Q: What does PBE+D3(BJ) give for ordered SnS0.5Se1.5 (P-3m1) (ε_[1-100] = +1%, uniaxial)?
A: The a is 3.824 Å, the lattice parameter c is 23.71 Å, the crystallographic density Dx is 5.635 g/cm³, the mean nearest-neighbor separation is 2.686 Å, the smallest first-neighbour distance of selenium is 2.715 Å and the longest center-to-vertex distance in the Se coordination polyhedron is 2.731 Å.

Q: What does r²SCAN give for yttrium lutetium scandium oxide (YLu2ScO6) (R3)?
A: The a is 5.652 Å, the lattice parameter c is 15.46 Å, the crystallographic density Dx is 6.751 g/cm³, the mean nearest-neighbor separation is 2.152 Å, the smallest first-neighbour distance of yttrium is 2.188 Å and the longest center-to-vertex distance in the Y coordination polyhedron is 2.424 Å.

Task: estimate the PBE+U result for potassium strontium cobalt fluoride (K2SrCo2F8) (R-3m).
Answer: a 6.152 Å and lattice parameter c 20.85 Å

Q: What does GGA-PBEsol give for SrAl2SnO6 (R32) (at 12 GPa)?
A: The a is 5.172 Å, the lattice parameter c is 12.67 Å, the crystallographic density Dx is 6.049 g/cm³ and the mean nearest-neighbor separation is 1.926 Å.

Experiment gives MnPdSb (F-43m) a = 6.285 Å.
Task: estimate the GGA-PBE result for half-Heusler MnPdSb (FM spin arrangement).
Answer: a 6.218 Å, crystallographic density Dx 7.821 g/cm³ and mean nearest-neighbor separation 2.693 Å

Q: What does r²SCAN give for barium hafnium lead oxide (Ba2HfPbO6) (P4/mmm) (ε_[001] = +1.2%, uniaxial)?
A: The a is 4.221 Å, the lattice parameter c is 8.546 Å, the crystallographic density Dx is 8.248 g/cm³, the mean nearest-neighbor separation is 2.275 Å, the smallest first-neighbour distance of oxygen is 2.077 Å and the longest center-to-vertex distance in the O coordination polyhedron is 2.196 Å.

Task: estimate the GGA-PBEsol result for Cu4TiS4 (I-42m).
Answer: a 5.370 Å, lattice parameter c 10.49 Å, crystallographic density Dx 4.722 g/cm³ and mean nearest-neighbor separation 2.292 Å

Task: estimate the GGA-PBE result for PdNi7Ge7Si (Pm) (+1.6% biaxial strain parallel to (001)).
Answer: a 5.469 Å, b 3.564 Å, lattice parameter c 11.59 Å, crystallographic density Dx 7.745 g/cm³, mean nearest-neighbor separation 2.374 Å and smallest first-neighbour distance of nickel 2.302 Å

When BeTe (F-43m) is measured, the density is 5.09 g/cm³.
Q: What does GGA-PBEsol give for wurtzite beryllium telluride?
A: The a is 3.948 Å, the lattice parameter c is 6.520 Å, the crystallographic density Dx is 5.157 g/cm³, the mean nearest-neighbor separation is 2.424 Å, the smallest first-neighbour distance of beryllium is 2.424 Å and the longest center-to-vertex distance in the Be coordination polyhedron is 2.435 Å.

Experiment gives unstrained Si3N4 (β, P63/m) a = 7.595 Å and a density of 3.1 g/cm³ (ceramic, hot-pressed).
Task: estimate the GGA-PBEsol result for beta-trisilicon tetranitride (+1.5% biaxial strain parallel to (0001)).
Answer: a 7.748 Å, lattice parameter c 2.893 Å, crystallographic density Dx 3.098 g/cm³, mean nearest-neighbor separation 1.749 Å, smallest first-neighbour distance of silicon 1.748 Å and longest center-to-vertex distance in the Si coordination polyhedron 1.760 Å

Task: estimate the rev-vdW-DF2 result for Pt3TeSe5 (P31m).
Answer: a 6.644 Å, lattice parameter c 5.039 Å, crystallographic density Dx 9.548 g/cm³, mean nearest-neighbor separation 2.562 Å, smallest first-neighbour distance of selenium 2.545 Å and longest center-to-vertex distance in the Se coordination polyhedron 2.565 Å

Q: What does GGA-PBE give for the Ag-Cu-Ni-Sn compound Ag4CuNiSn2 (Pm) (-1.2% biaxial strain parallel to (001))?
A: The a is 5.008 Å, the b is 4.591 Å, the lattice parameter c is 6.073 Å, the crystallographic density Dx is 9.409 g/cm³, the mean nearest-neighbor separation is 2.801 Å and the smallest first-neighbour distance of nickel is 2.747 Å.

Task: estimate the GGA-PBEsol result for PbAlGeH (P3m1) (ε_[0001] = +3%, uniaxial).
Answer: a 4.198 Å, lattice parameter c 4.883 Å, crystallographic density Dx 6.859 g/cm³, mean nearest-neighbor separation 2.116 Å, smallest first-neighbour distance of hydrogen 1.728 Å and longest center-to-vertex distance in the H coordination polyhedron 1.728 Å

Q: What does GGA-PBE give for Si2GeP4 (P21/m)?
A: The a is 9.783 Å, the b is 3.728 Å, the lattice parameter c is 9.930 Å, the crystallographic density Dx is 2.661 g/cm³, the mean nearest-neighbor separation is 2.272 Å and the conventional unit cell angle β is 119.4 deg.

Q: What does rev-vdW-DF2 give for Ge2SiC (P3m1) (pressurized to 1 GPa)?
A: The a is 3.019 Å, the lattice parameter c is 8.256 Å, the crystallographic density Dx is 4.723 g/cm³, the mean nearest-neighbor separation is 2.059 Å, the smallest first-neighbour distance of carbon is 1.847 Å and the longest center-to-vertex distance in the C coordination polyhedron is 2.032 Å.

Q: What does GGA-PBEsol give for the W-Mo compound W2Mo5 (C2/m) (ε_[001] = -1%, uniaxial)?
A: The a is 9.450 Å, the b is 4.448 Å, the lattice parameter c is 5.152 Å, the crystallographic density Dx is 13.05 g/cm³, the mean nearest-neighbor separation is 2.695 Å and the smallest first-neighbour distance of molybdenum is 2.694 Å.

Experimentally, HfSiO4 (hafnon, zircon type, I41/amd) at ambient pressure has a density of 6.976 g/cm³ (from X-ray cell).
Task: estimate the r²SCAN result for HfSiO4 (hafnium(IV) silicate) (I41md) (pressurized to 5 GPa).
Answer: a 6.328 Å, lattice parameter c 5.941 Å, crystallographic density Dx 7.553 g/cm³, mean nearest-neighbor separation 1.795 Å, smallest first-neighbour distance of silicon 1.719 Å and longest center-to-vertex distance in the Si coordination polyhedron 1.951 Å

Task: estimate the r²SCAN result for Sr2HfPbO6 (Fm-3m) (at 3 GPa).
Answer: a 8.279 Å, crystallographic density Dx 7.688 g/cm³, mean nearest-neighbor separation 2.217 Å, smallest first-neighbour distance of oxygen 2.029 Å, longest center-to-vertex distance in the O coordination polyhedron 2.111 Å and (V − V0)/V0 -1.839 %

In the lab, SnTe (Fm-3m) shows a = 6.323 Å (powder XRD) and a density of 6.45 g/cm³ (298 K).
Task: estimate the GGA-PBEsol result for rock-salt SnTe (Fm-3m).
Answer: a 6.285 Å, crystallographic density Dx 6.590 g/cm³ and mean nearest-neighbor separation 3.142 Å

In the lab, ZnTe (F-43m) shows a = 6.1 Å (300 K) and a density of 5.636 g/cm³ (300 K).
Task: estimate the GGA-PBEsol result for zinc-blende ZnTe.
Answer: a 6.072 Å, crystallographic density Dx 5.726 g/cm³ and mean nearest-neighbor separation 2.629 Å

Task: estimate the PBE+D3(BJ) result for tin platinum selenide (SnPt3Se8) (C2/m) (-1% biaxial strain parallel to (100)).
Answer: a 21.56 Å, b 3.762 Å, lattice parameter c 6.509 Å, crystallographic density Dx 8.797 g/cm³, mean nearest-neighbor separation 2.540 Å and smallest first-neighbour distance of selenium 2.517 Å

Q: What does GGA-PBEsol give for calcium cobalt nickel phosphide (CaCoNiP2) (I-4m2) (ε_[001] = +1.2%, uniaxial)?
A: The a is 3.826 Å, the lattice parameter c is 9.468 Å, the crystallographic density Dx is 5.263 g/cm³, the mean nearest-neighbor separation is 2.387 Å, the smallest first-neighbour distance of calcium is 2.957 Å and the longest center-to-vertex distance in the Ca coordination polyhedron is 3.043 Å.

Task: estimate the GGA-PBE result for ordered IrGe0.5Si0.5 (P21).
Answer: a 4.846 Å, b 4.837 Å, lattice parameter c 4.853 Å, crystallographic density Dx 14.17 g/cm³, mean nearest-neighbor separation 2.516 Å and conventional unit cell angle β 91.14 deg

Task: estimate the PBE+U result for europium magnesium molybdenum oxide (Eu2MgMoO6) (Fm-3m).
Answer: a 7.967 Å

Q: What does GGA-PBE give for Sb4Bi3Cl3 (C2/m)?
A: The a is 23.96 Å, the b is 3.989 Å, the lattice parameter c is 7.240 Å, the crystallographic density Dx is 6.047 g/cm³, the mean nearest-neighbor separation is 2.875 Å and the conventional unit cell angle β is 104.4 deg.

Q: What does GGA-PBE give for the Sr-Co-Ga compound Sr3Co4Ga4 (I-43m)?
A: The a is 7.566 Å.

Q: What does GGA-PBEsol give for the Ru-Ir compound Ru6Ir (P-3m1) (pressurized to 3 GPa)?
A: The a is 2.686 Å, the lattice parameter c is 29.80 Å, the crystallographic density Dx is 14.25 g/cm³, the mean nearest-neighbor separation is 2.621 Å, the smallest first-neighbour distance of ruthenium is 2.593 Å and the longest center-to-vertex distance in the Ru coordination polyhedron is 2.686 Å.

Task: estimate the GGA-PBE result for ordered Hg0.5Zn0.5Se0.5Te0.5 (R3m) (+1.2% biaxial strain parallel to (0001)).
Answer: a 4.453 Å, lattice parameter c 21.27 Å, crystallographic density Dx 6.444 g/cm³, mean nearest-neighbor separation 2.595 Å, smallest first-neighbour distance of selenium 2.472 Å and longest center-to-vertex distance in the Se coordination polyhedron 2.733 Å

Q: What does GGA-PBEsol give for double perovskite Ba2AgO6I (pressurized to 3 GPa)?
A: The a is 8.343 Å, the crystallographic density Dx is 6.925 g/cm³, the mean nearest-neighbor separation is 2.153 Å, the smallest first-neighbour distance of barium is 2.955 Å, the longest center-to-vertex distance in the Ba coordination polyhedron is 2.955 Å and the (V − V0)/V0 is -2.651 %.

Q: What does GGA-PBE give for HfNb7C2N6 (Pmm2)?
A: The a is 4.424 Å, the b is 4.431 Å, the lattice parameter c is 9.013 Å, the crystallographic density Dx is 8.804 g/cm³, the mean nearest-neighbor separation is 2.211 Å and the smallest first-neighbour distance of hafnium is 2.214 Å.

Task: estimate the GGA-PBE result for Sc3InAlN5 (R3m).
Answer: a 3.178 Å, lattice parameter c 38.51 Å, crystallographic density Dx 5.127 g/cm³, mean nearest-neighbor separation 2.220 Å, smallest first-neighbour distance of scandium 2.228 Å and longest center-to-vertex distance in the Sc coordination polyhedron 2.256 Å

Q: What does PBE+U give for BaV2O5 (C2)?
A: The a is 17.06 Å, the b is 4.016 Å, the lattice parameter c is 9.217 Å and the conventional unit cell angle β is 103.9 deg.